Simulation summary

compound & symmetry & case & method & volume [Å³/atom] & observed \\
\hline
SrO2 & Immm & at 2.5 GPa & DFT-HSE06 & 15 & SrO2 (I4/mmm) at ambient pressure: volume = 13.76 Å³/atom (diffraction) \\
SnGe2 & P-3m1 & - & BEEF-vdW & 29 & - \\